{"formula": "triclinic HgGe2O5", "sg": "P-1", "xc": "HSE06", "theoretical smallest direct gap [eV]": 2.983}
{"formula": "rhombohedral selenium", "sg": "R-3m", "xc": "r2SCAN+D3(BJ)", "ρ_calc [g/cm^3]": 5.093, "average nearest-neighbor distance [Å]": 2.158, "c [Å]": 15.26, "mean distance between the Se site and its first-shell neighbors [Å]": 2.158, "experimental value": "Se (metallic, P3121): density 4.79 g/cm³ (298 K)"}
{"formula": "monoclinic MgZnO2", "sg": "C2/m", "case": "-3% biaxial strain in the (001) plane", "xc": "HSE06", "theoretical band gap [eV]": 4.18, "experimental value": "Mg0.5Zn0.5O (alloy): band gap 4.5 eV (film, metastable solid solution)"}
{"formula": "tetragonal ZrTiNi2Si2", "sg": "P-4m2", "xc": "N12", "remark": "doubtful", "CBM effective mass [m₀]": 0.56}
{"formula": "monoclinic La2AlLuO6", "sg": "Pm", "case": "+2% uniaxial strain along [001], other dimensions held", "xc": "PBEsol", "strain energy Es [meV/atom]": 0.881, "stress along the uniaxial loading direction (positive for tension) [GPa]": 1.232}
{"formula": "Ti3Si", "sg": "Fm-3m", "xc": "HSEsol", "V/N [A^3/atom]": 15.0}
{"formula": "rhombohedral SrPbLa2CoTe2O12", "sg": "R3", "xc": "HSE06", "formation energy from the elements [eV atom⁻¹]": -2.07}
{"formula": "monoclinic NaMg2InSe4", "sg": "C2", "xc": "PBEsol", "V/N [A^3/atom]": 28.0}
{"formula": "Rb2TiWN4", "sg": "I-4", "xc": "MACE-MPA-0 (machine-learned potential)", "remark": "doubtful: the cell is unstable against strain in DFT", "single-crystal elastic constant C44 [GPa]": 3.29, "Poisson's ratio (Voigt–Reuss–Hill average)": 0.421}
{"formula": "SrAgTeBr", "sg": "P4/nmm", "xc": "PBEsol", "remark": "without LO-TO splitting", "top zone-centre optical mode [cm^-1]": 165}
{"formula": "tetragonal Sn3SeTe2", "sg": "I4/mmm", "xc": "r²SCAN", "V/N [A^3/atom]": 30.7}
{"formula": "orthorhombic tungsten phosphide", "xc": "PBEsol", "θD^el [K]": 444.6, "experimental value": "Debye temperature 472 K (single crystal, calorimetric, low-temperature specific heat)"}
{"formula": "orthorhombic Ti5TaRu6", "sg": "Cmmm", "case": "-3% biaxial strain in the (100) plane, other dimensions held", "xc": "PBEsol", "D(E) averaged from about 0.4 eV below to about 0.4 eV above EF [states/eV per atom]": 0.430, "strain energy Es [meV/atom]": 51.38, "mean in-plane stress σ∥ (positive = tensile) [GPa]": -19.86}
{"formula": "Ga2Al5P4As3", "sg": "R3m", "case": "+1% biaxial strain in the (10-10) plane", "xc": "HSE06", "theoretical band gap [eV]": 1.81}
{"formula": "tetragonal HfSnS4", "sg": "P-4m2", "xc": "PBEsol", "directional harmonic mean hole mass ⟨1/mh*⟩⁻¹ [m₀]": 0.639}
{"formula": "trigonal PbGeSi", "sg": "P-3m1", "xc": "PBEsol", "remark": "doubtful", "D(E) averaged from about 0.2 eV below to about 0.2 eV above EF [states/eV per atom]": 0.515}